Simulation summary

1. HgMgSeTe in R3m, no. 160: PET-MAD-S 1.6+D3(BJ) (machine-learned potential) volume per atom 30.5 A^3/atom
2. Al3NPAs in P3m1, no. 156: MACE-MPA-0 (machine-learned potential) lowest optical phonon frequency at Γ (imaginary shown as negative) 83.48 cm^-1
3. Nb2O5 in Cmmm, no. 65, under uniaxial strain of +2.4% in the [100] direction: WC volume per atom 14.0 A^3/atom [experiment: unstrained Nb2O5 (C2/c): volume 11.91 Å³/atom (diffraction)]
4. B1 TaC: r²SCAN mean density of states in a window of roughly ±0.2 eV centred on EF 0.303 states/eV per atom, ⟨vF⟩ 9.990 10⁵ m/s
5. LiInCo4Se8 in F-43m, no. 216: PET-OMat-S (machine-learned potential) (remark: without LO-TO splitting) highest-frequency Γ mode without LO–TO splitting 273 cm^-1
6. kappa-Al2O3: PBE+D3 (remark: doubtful: it includes the strain energy of another functional's geometry) enthalpy of formation -3.06 eV per atom [experiment: formation enthalpy -1666.5 kJ/mol (κ, 298 K)]
7. GeSiO4 in Cmmm, no. 65, -2% (001) biaxial strain: PET-OMat-S (machine-learned potential) lowest optical phonon frequency at Γ (imaginary shown as negative) 175.1 cm^-1
8. Sn2Si3CGe4 in R3m, no. 160, under 2 GPa: GGA-PBEsol volume per atom 21.1 A^3/atom
9. CaF2 in P4_2/mnm, no. 136: PBE+U hole effective mass (harmonic mean over directions) 4.755 m_0
10. orthorhombic GeTe, -1% (001) biaxial strain: rev-vdW-DF2 computed minimum direct energy gap 0.274 eV
11. Pb4SnSeTe4 in Imm2, -1.2% uniaxial strain along [001]: GGA-PBE hole effective mass (harmonic mean over directions) 0.102 m_0, E_strain 0.548 meV atom⁻¹, uniaxial tensile stress (negative in compression) -0.451 GPa
12. Hf2CoNi3Si4 in C222, no. 21, (001) plane strained biaxially by +1.5%, remaining dimensions unchanged: GGA-PBE magnetic moment per atom 0.10 Bohr magnetons per atom
13. GaTaO4 in I4_1/amd, no. 141: GGA-PBEsol (remark: doubtful) hole effective mass (harmonic mean over directions) 0.963 m_0
14. BAs in P6_3/mmc, no. 194, +4.5% [11-20] uniaxial strain, lateral dimensions fixed: LDA E_strain 36.85 meV atom⁻¹, uniaxial tensile stress (negative in compression) 14.20 GPa
15. La4CoZn in F-43m: GGA-PBE maximum site-projected spin moment 0.000 μB
16. HgCoMn4O8 in F-43m, no. 216: PBE+U a-axis lattice constant 8.771 angstrom